First-principles data

hybrid DFT (HSE06) gives Ba<sub>3</sub>Bi<sub>2</sub>TeO<sub>9</sub> (P-3c1, trigonal) a lattice parameter along the a axis of 6.199 angstrom and a c-axis length of 14.806 angstrom. When Ba3Bi2TeO9 (P-3c1) is measured, a = 6.183, c = 14.864 Å (diffraction).